Simulation summary

wurtzite zinc selenide (#186) was studied in PBEsol, where its calculated density equals 5.345 g/cc, its mean nearest-neighbour (NN) spacing equals 2.441 Å, its cell length a equals 3.980 Å, its lattice parameter c equals 6.540 Å and its mean bond length between the Zn site and its 4 nearest neighbours equals 2.442 Å. Experimentally, it has a density of 5.26 g/cm³ (wurtzite, 300 K) and a = 4, c = 6.54 Å (hexagonal). Within PBE, C2 Si1 Ti1 (#115) is found to have a calculated density of 3.493 g/cc, a mean nearest-neighbour (NN) spacing of 1.950 Å, a cell length a of 3.200 Å, a lattice parameter c of 4.640 Å and a mean bond length between the Ti site and its 4 nearest neighbours of 2.034 Å. half-Heusler TiRuSb (#216) was studied in PBEsol, where its calculated density equals 7.981 g/cc, its mean nearest-neighbour (NN) spacing equals 2.635 Å, its cell length a equals 6.085 Å and its mean bond length between the Ru site and its 8 nearest neighbours equals 2.635 Å. Cd1 H6 Pt1 (#166) was studied in PBE+D3(BJ), where its calculated density equals 6.093 g/cc, its mean nearest-neighbour (NN) spacing equals 1.726 Å, its cell length a equals 7.524 Å, its lattice parameter c equals 5.230 Å and its d_avg (H site to first-shell neighbours) equals 1.648 Å. Ge2 Sn1 Te3 (#1) (P1 order with 50% unlike pairs) was studied in PBEsol, where its calculated density equals 6.495 g/cc, its mean nearest-neighbour (NN) spacing equals 2.884 Å, its cell length a equals 7.377 Å, its lattice parameter b equals 7.397 Å and its lattice parameter c equals 7.398 Å. Within PBEsol, zinc-blende ZnS (F-43m) (+1% biaxial strain in the (001) plane) is found to have a calculated density of 4.184 g/cc, a mean nearest-neighbour (NN) spacing of 2.325 Å, a shortest Zn nearest-neighbour distance of 2.325 Å, a longest Zn–neighbour distance in the first coordination sphere of 2.325 Å and an out-of-plane strain ε_⊥ for the (001) orientation of -1.230 %. In the lab, unstrained ZnS (β, F-43m) shows a density of 4.09 g/cm³ (300 K). indium niobate (InNbO4) (#12) was studied in PBEsol, where its calculated density equals 5.280 g/cc, its mean nearest-neighbour (NN) spacing equals 1.940 Å, its cell length a equals 13.29 Å, its lattice parameter b equals 3.877 Å, its lattice parameter c equals 6.949 Å and its conventional unit cell angle β equals 107.3 °. O8 Ti1 Zr3 (#25) was studied in PBE, where its calculated density equals 5.507 g/cc, its mean nearest-neighbour (NN) spacing equals 2.000 Å, its cell length a equals 3.567 Å, its lattice parameter b equals 7.150 Å, its lattice parameter c equals 5.314 Å and its mean bond length between the Ti site and its 4 nearest neighbours equals 1.943 Å. Within PBE, As1 B2 Sb1 (#115) is found to have a calculated density of 5.641 g/cc, a mean nearest-neighbour (NN) spacing of 2.158 Å, a cell length a of 3.563 Å, a lattice parameter c of 5.061 Å and a mean bond length between the B site and its 4 nearest neighbours of 2.187 Å. As1 Bi1 Cd2 Se6 (#157) was studied in PBE, where its calculated density equals 6.014 g/cc, its mean nearest-neighbour (NN) spacing equals 2.673 Å, its cell length a equals 6.705 Å, its lattice parameter c equals 6.967 Å and its d_avg (Se site to first-shell neighbours) equals 2.826 Å. Within PBEsol, P8 Si3 Zr3 (#174) is found to have a calculated density of 3.841 g/cc, a mean nearest-neighbour (NN) spacing of 2.357 Å, a cell length a of 9.224 Å, a lattice parameter c of 3.554 Å and a d_avg (P site to first-shell neighbours) of 2.358 Å. Within PBE, rock-salt SnTe (Fm-3m) is found to have a calculated density of 6.259 g/cc, a mean nearest-neighbour (NN) spacing of 3.197 Å, a cell length a of 6.394 Å and a mean bond length between the Sn site and its 6 nearest neighbours of 3.197 Å. In experiments on it, the density is 6.45 g/cm³ (cubic) and a = 6.31 Å (single crystal, single-crystal X-ray diffraction). Within PBEsol, Mg1 Te2 Zn1 (#160) is found to have a calculated density of 4.685 g/cc, a mean nearest-neighbour (NN) spacing of 2.669 Å, a cell length a of 4.404 Å, a lattice parameter c of 21.84 Å and a mean bond length between the Te site and its 4 nearest neighbours of 2.709 Å. Within PBEsol, B1 In1 Sb2 (#156) is found to have a calculated density of 6.070 g/cc, a mean nearest-neighbour (NN) spacing of 2.425 Å, a cell length a of 4.041 Å, a lattice parameter c of 7.140 Å and a d_avg (Sb site to first-shell neighbours) of 2.388 Å. Within PBEsol, spinel silicon nitride (-1.6% biaxial strain in the (001) plane) is found to have a calculated density of 4.103 g/cc, a mean nearest-neighbour (NN) spacing of 1.789 Å, a shortest N nearest-neighbour distance of 1.762 Å, a longest N–neighbour distance in the first coordination sphere of 1.890 Å and an out-of-plane strain ε_⊥ for the (001) orientation of 1.150 %. Experimentally, unstrained Si3N4 (cubic spinel, Fd-3m) has a density of 4 g/cm³ (X-ray density, X-ray diffraction). Within PBE, As2 Hg4 S1 (#123) is found to have a calculated density of 9.100 g/cc, a mean nearest-neighbour (NN) spacing of 2.817 Å, a cell length a of 5.647 Å, a lattice parameter c of 5.632 Å and a d_avg (Hg site to first-shell neighbours) of 2.821 Å.